Computed values

Co6 Ge6 Ho1 (P6/mmm, #191) by DFT-PBE → average volume per atom 13.6 Å³ per atom
Cu1 La1 O1 S1 (P4/nmm, #129), +2% biaxial strain in the (001) plane by DFT-PBEsol → static k value 23.6
TiCrO2Br2 (Pmm2) by r2SCAN+rVV10 → density of states within about 0.2 eV of the Fermi energy 0.481 states/eV per atom, spin polarisation of the electronic states near the Fermi level 100 %, largest atomic spin magnetic moment 2.638 μB
Al1 Co1 Cu1 (P3m1, #156) by EAM (force field) (remark: doubtful: it relaxed to a cell whose proportions differ from the given one's by over 8%) → elastic stiffness constant C44 25.58 GPa, Voigt-Reuss-Hill Poisson ratio ν_VRH 0.338, longitudinal wave speed cL in a polycrystal 4.415 km/s, shear sound speed (polycrystalline) 2.186 km/s, elastic Debye temperature θD 309.8 K
Al (Fm-3m), at 3 GPa by DFT-r2SCAN → density of states within about 0.2 eV of the Fermi energy 0.345 states/eV per atom, mean magnitude of the group velocity on the Fermi surface 15.29 10⁵ m/s, m.p. 1277 K; vs measured: Al (Fm-3m) at ambient pressure: melting point = 933 K (CRC Handbook value)
C4 Ta3 Ti1 (Pmmm, #47) by optB86b-vdW (remark: doubtful: it includes the strain energy of another functional's geometry) → E_f -0.80 eV/atom
Cs2 I6 In1 Na1 (P4/mmm, #123) by DFT-PBEsol → calculated Eg 0.00 eV
Al1 B1 N2 (R3m, #160), +2% biaxial strain in the (0001) plane, other dimensions held by DFT-PBEsol → calculated Eg 3.10 eV
Ca1 Cd2 P2 (P-3m1, #164), +2% biaxial strain in the (0001) plane, other dimensions held by DFT-PBEsol (remark: doubtful) → electron effective mass 0.15 m_0
ReB2-type RuB2 (P63/mmc) by DFT-PBEsol → average volume per atom 8.8 Å³ per atom; vs measured: RuB2 (Pmmn): volume = 8.97 Å³/atom (diffraction)
Ge1 Rh3 (Pm-3m, #221) by DFT-PBE → E_f -0.20 eV/atom
Ba1 Sc4 Si3 (P4/mmm, #123) by SevenNet-l3i5 (machine-learned potential) → frequency of the lowest Γ-point optical mode (negative values denote imaginary frequencies) 65.77 cm^-1
ordered In0.75Ga0.25P (R3m, #160), +3% uniaxial strain along [0001] by GFN1-xTB (tight binding) → average volume per atom 25.7 Å³ per atom
Ga7P4As2Sb (R3m), +1.5% uniaxial strain along [0001] by DFT-PBE → a-axis length 4.003 angstrom, c-axis lattice parameter 69.98 angstrom, calculated density 4.534 g/cm3, average nearest-neighbor distance 2.435 angstrom, smallest first-neighbour distance of antimony 2.577 angstrom, distance from Sb to its farthest first-shell neighbor 2.707 angstrom
Co3 F8 Li4 O1 (Cm, #8), -2% biaxial strain in the (100) plane by SevenNet-0 (machine-learned potential) → average volume per atom 9.7 Å³ per atom
Ba2LaNbO6 (P4/mmm) by MACE-MPA-0 (machine-learned potential) → E_f -2.94 eV/atom
Ti2InC MAX phase, +1.5% uniaxial strain along [11-20] by DFT-PBEsol → average volume per atom 14.8 Å³ per atom
Co2Ge (Pnma) by SCAN → density of states within about 0.4 eV of the Fermi energy 0.658 states/eV per atom, spin polarisation of the electronic states near the Fermi level -36.40 %, largest atomic spin magnetic moment 1.143 μB
CsCl-type TlBr by DFT-PBE → average volume per atom 33.0 Å³ per atom; vs measured: volume = 31.52 Å³/atom (diffraction)
rock-salt AlP (Fm-3m) by GFN1-xTB (tight binding) → isotropic shear modulus μ (Hill approximation) 38.73 GPa, polycrystalline Young's modulus (Hill) 101.2 GPa, energy relative to wurtzite 179.1 meV/atom, Voigt-Reuss-Hill Poisson ratio ν_VRH 0.307, longitudinal wave speed cL in a polycrystal 7.083 km/s, shear sound speed (polycrystalline) 3.737 km/s
InAlN2 (P-4m2), on the lattice of GaAlN2 by DFT-PBEsol → elastic Debye temperature θD 463.4 K
ordered TaS0.5Se1.5 (Cm, #8) by PBE+D3(BJ) → E_f -0.91 eV/atom
Hf1 N4 Sc3 (Pm-3m, #221), +1.5% uniaxial strain along [001] by RPBE → density of states within about 0.2 eV of the Fermi energy 0.152 states/eV per atom, strain energy per atom 2.626 meV/atom, uniaxial tensile stress (negative in compression) 4.892 GPa
CuZnNI (R3m) by SCAN (remark: doubtful: it includes the strain energy of another functional's geometry) → E_f 0.40 eV/atom